First-principles data

α-B, +1.5% uniaxial strain along [11-20], other dimensions held by DFT (PBEsol) → energy relative to the unstrained cell 2.174 meV/atom, uniaxial stress, positive in tension 6.523 GPa
RbLiO (space group F-43m) by HSE06 hybrid DFT → calculated smallest direct gap 3.631 eV, median energy of the optical transitions 8.352 eV
Y₃ZnAl₃Si₂ (space group #189) by MS-PBEl → volume 19.7 Å³ per atom
TiSiC₂ (space group #115) by DFT (PBEsol) → calculated smallest direct gap 0.361 eV
Al₂PAs (space group #156), at 0.5 GPa by r2SCAN meta-GGA → lattice constant a 3.924 Å, lattice constant c 6.453 Å, density 3.084 g/cm³, mean distance to the nearest neighbour 2.391 Å, shortest distance from Al to its first shell of neighbours 2.374 Å, longest distance from Al to its first shell of neighbours 2.457 Å
Sb (space group #139) by PET-OMat-S (machine-learned potential) (remark: doubtful: it relaxed to a cell whose proportions differ from the given one's by over 8%) → volume 27.7 Å³ per atom [measured: Sb (R-3m): volume = 29.99 Å³/atom (78 K, diffraction)]
MgZn₂Se₂Te (space group #44) by LDA (VWN) → calculated band gap 0.97 eV
MgCu₂GeTe₄ (space group #121), at 8 GPa by optPBE-vdW → volume 25.9 Å³ per atom
Zn₅Se₃STe (space group #8), +2% biaxial strain in the (001) plane, other dimensions held by r2SCAN meta-GGA → energy relative to the unstrained cell 7.886 meV/atom, mean in-plane stress, positive in tension 2.614 GPa
Zn2TaN3 (space group Cmc21) by HSE06 hybrid DFT → volume 12.7 Å³ per atom
Cd2TiSe2S2 (space group Fmm2) by r2SCAN meta-GGA → lowest optical phonon at the zone centre (negative if imaginary) 42.95 cm⁻¹, mean electronic relative permittivity 6.214, long-wavelength refractive index (mean over directions) 2.493
Ag₂Al (space group #225) by HSE06 hybrid DFT → volume 19.3 Å³ per atom
Ca₂Rh₃Zn (space group #166) by DFT (PBEsol) → lowest optical phonon at the zone centre (negative if imaginary) 91.19 cm⁻¹, resistivity from phonons at 300 K (in the basal plane) 38.93 μΩ cm, resistivity from phonons at 300 K (along c) 79.56 μΩ cm, electron-phonon coupling constant λ 0.450, electrons' mean free path at 300 K 4.662 nm
ScPt₂Si₂ (space group #12) by r2SCAN+SOC → volume 16.4 Å³ per atom
Lu₄Si₃GeS₄ (space group #121) by r2SCAN+SOC → volume 19.0 Å³ per atom
Pt2Al (space group Cmc21) by DFT (PBEsol) → density of states within about 0.2 eV of the Fermi level 0.492 states/eV per atom, shear modulus (Hill average) 46.54 GPa, Young's modulus (Hill average) 130.1 GPa, Poisson's ratio (Hill average) 0.397, longitudinal speed of sound in a polycrystal 4.210 km/s, transverse speed of sound in a polycrystal 1.738 km/s
MgZnSe₂ (space group #31) by DFT (PBEsol) (remark: doubtful) → hole mass (harmonic mean over directions) 0.393 m_e
SnZr₃CGe₃ (space group #156) by r2SCAN meta-GGA → density of states within about 0.2 eV of the Fermi level 0.467 states/eV per atom
W₂AuPd₃ (space group #25) by r2SCAN meta-GGA (remark: without LO-TO splitting) → top optical phonon 214 cm⁻¹
Sc₃Ru₂Rh (space group #164) by PET-OMAD-S (machine-learned potential) → transverse speed of sound in a polycrystal 2.793 km/s, elastic Debye temperature 369.9 K
PbSn₂ZnTe₄ (space group #12) by r2SCAN meta-GGA → energy of formation -0.28 eV per atom
Sn₂Pb₂STe₂Se (space group #6) by HSE06 hybrid DFT → calculated smallest direct gap 1.254 eV, hole mass (harmonic mean over directions) 0.720 m_e
HfZrMoTe6 (space group P3m1) by rVV10 → volume 29.3 Å³ per atom
Ti₂TaVC₄ (space group #10) by HSE06 hybrid DFT → density of states within about 0.2 eV of the Fermi level 0.289 states/eV per atom